1. copper chromium sulfide CuCrS₂ [R-3m, rhombohedral]: TPSS hole effective mass (harmonic mean over directions) 0.514 m_0, highest spin moment of any atom 2.861 μ_B; vs experiment: CuCrS2 (R3m): ordered moment 2.37 μB (for Cr, by neutron diffraction)
2. CoNi2 [P-3m1], +6.75% shear strain between [1-100] and [0001]: DFT (PBEsol) electronic DOS in a window of about ±0.2 eV centered on the Fermi energy 1.194 states/eV per atom, average Fermi velocity 3.053 10⁵ m/s, spin polarization near the Fermi level -73.69 %, highest spin moment of any atom 1.664 μ_B, ΔE vs. the undeformed cell 13.19 meV/atom, shear component of the stress tensor 5.765 GPa
3. intermetallic LiIrGa₂ [Fm-3m, cubic], biaxial ε∥ = -3%, (001) plane: BLYP calculated VBM–CBM gap 0.0 eV; vs experiment: unstrained LiIrGa2 (Fm-3m): band gap 0 eV (a metal, no gap)
4. intermetallic NiCu [Pm-3m, cubic], at p = 12 GPa: PW91 atomic volume 11 A^3/atom
5. Hf₂SSe₂Te [P3m1, trigonal], P3m1 atomic arrangement with 30% mixed pairs: DFT (PBE) (remark: doubtful: it includes the strain energy of another functional's geometry) ΔE relative to the P3m1 ordered structure (20% unlike pairs) -4.317 meV/atom
6. ordered AlSb₀.₂As₀.₈ [R3m, rhombohedral]: revTPSS (remark: doubtful: it includes the strain energy of another functional's geometry) formation energy per atom -0.4 eV per atom
7. Pt₂Ni₂GeSi₃ [Pm, monoclinic], biaxial ε∥ = -0.8%, (100) plane: PET-OMat-S (machine-learned potential) atomic volume 14 A^3/atom
8. hafnium selenide HfSe₂ [P-3m1, trigonal], at the lattice parameters of HfS₂: rev-vdW-DF2 electronic DOS in a window of about ±0.2 eV centered on the Fermi energy 0.090 states/eV per atom, isotropic shear modulus μ (Hill approximation) 45.34 GPa, Hill-averaged Young's modulus 113.5 GPa, elastic constant C11 158.6 GPa, elastic constant C12 41.59 GPa, elastic constant C13 40.15 GPa
9. sodium tantalum niobium oxide Na₂TaNbO₆ [R3, rhombohedral]: SevenNet-0 (machine-learned potential) isotropic shear modulus μ (Hill approximation) 51.44 GPa, Hill-averaged Young's modulus 133.7 GPa, elastic constant C11 199.2 GPa, elastic constant C12 70.44 GPa, elastic constant C13 69.26 GPa, elastic constant C33 184.6 GPa
10. Zr5C2N3 [R-3m], -2.25% biaxial strain in the (0001) plane: PET-MAD-S 1.6 (machine-learned potential) ΔE vs. the undeformed cell 17.95 meV/atom, avg. in-plane stress (+ = tension) -10.49 GPa
11. MoSiC2 [P3m1], +0.75% biaxial strain in the (0001) plane: DFT (PBEsol) electronic DOS in a window of about ±0.2 eV centered on the Fermi energy 0.439 states/eV per atom
12. ordered Al₀.₇₅In₀.₂₅Sb [P-43m, cubic]: DFT (PBE) mass density 4.477 g/cm^3, nearest-neighbor distance averaged over all atoms 2.725 Å, lattice parameter a 6.327 Å, average of the 4 shortest interatomic distances from the Sb site 2.741 Å
13. half-Heusler NbFeBi: DFT (PBEsol) low-frequency dielectric constant 46
14. ordered Cs₀.₅Rb₁.₅Se₃ [Cm, monoclinic], biaxial ε∥ = -3%, (001) plane: HSE06@PBE calculated VBM–CBM gap 1.2 eV
15. Ga2In2AsSb3 [Pm], -1% biaxial strain in the (100) plane: rSCAN calculated VBM–CBM gap 0.0 eV
16. tantalum sulfide TaS₄ [P4/mcc, tetragonal]: HSE06 hybrid DFT calculated VBM–CBM gap 0.0 eV
17. AuCuSn2 [P-3m1], +1.5% uniaxial strain along [0001]: DFT-LDA atomic volume 20 A^3/atom
18. ruthenium vanadium oxide RuVO₄ [Cmmm, orthorhombic]: SevenNet-0 (machine-learned potential) (remark: doubtful: it relaxed to a cell whose proportions differ from the given one's by over 8%; without LO-TO splitting) top zone-centre optical mode 619 cm-1
19. hafnium oxide HfO₂, nanosheet, both in-plane lattice constants changed by +2.4%: DFT (PBE) ΔE vs. the undeformed cell 20.74 meV/atom, mean normal membrane stress (tension positive) 4.493 N/m
20. Al3B3N4P2 [Amm2]: PBE+D3(BJ) formation energy per atom -0.3 eV per atom
21. Sr2TiPbO6 [P4/mmm]: DFT (PBEsol) (remark: without LO-TO splitting) top zone-centre optical mode 769 cm-1
22. bismuth scandium oxide BiScO₃ [R3c, rhombohedral], at p = 5 GPa: DFT (PBE) mean high-frequency relative permittivity 6.245, static refractive index n(0) averaged over directions 2.499, linear birefringence (e-ray index minus o-ray index) -0.083
23. chromium molybdenum carbide CrMoC₂ [R-3m, rhombohedral], biaxial ε∥ = +2%, (0001) plane: DFT (PBE) electronic DOS in a window of about ±0.2 eV centered on the Fermi energy 0.494 states/eV per atom, average Fermi velocity 3.831 10⁵ m/s, spin polarization near the Fermi level 19.50 %, highest spin moment of any atom 1.885 μ_B, ΔE vs. the undeformed cell 11.43 meV/atom, avg. in-plane stress (+ = tension) 9.491 GPa
24. lanthanum gallium oxide LaGaO₃ [Imma, orthorhombic], biaxial ε∥ = +0.75%, (010) plane: r2SCAN+D4 atomic volume 12 A^3/atom; vs experiment: unstrained LaGaO3 (Pnma): volume 11.74 Å³/atom (diffraction)
25. hafnium molybdenum nitride HfMoN₂ [C2/m, monoclinic]: PET-OMAD-S (machine-learned potential) atomic volume 11 A^3/atom
26. tetragonal ZrOS [P4/nmm], +1.5% biaxial strain in the (001) plane: HSE06@PBE calculated direct band gap 2.000 eV
27. zinc manganese antimonide ZnMnSb₂ [P4/nmm, tetragonal]: DFT (PBEsol) (remark: not the ground state) total magnetic moment per atom 0.0 μ_B/atom
28. rock-salt InN [Fm-3m, cubic]: DFT (PBEsol) lattice parameter a 4.641 Å, mass density 8.561 g/cm^3, nearest-neighbor distance averaged over all atoms 2.320 Å; vs experiment: InN (P63mc): density 6.89 g/cm³ (298 K, Archimedean displacement)
29. SrSc2NbO6 [Pmc21]: MACE-MPA-0 (machine-learned potential) (remark: without LO-TO splitting) top zone-centre optical mode 636 cm-1
30. AlB₃N₂As₂ [P3m1, trigonal]: GFN1-xTB (tight binding) electronic DOS in a window of about ±0.2 eV centered on the Fermi energy 0.208 states/eV per atom
31. ordered InAs₀.₂₅Sb₀.₇₅ [P-4m2, tetragonal]: DFT (PBEsol) compression modulus 46 GPa
32. intermetallic Cd₂PtZn [P4/mmm, tetragonal], biaxial ε∥ = -3.6%, (001) plane: DFT (PBEsol) electronic DOS in a window of about ±0.2 eV centered on the Fermi energy 0.353 states/eV per atom, avg. in-plane stress (+ = tension) -3.894 GPa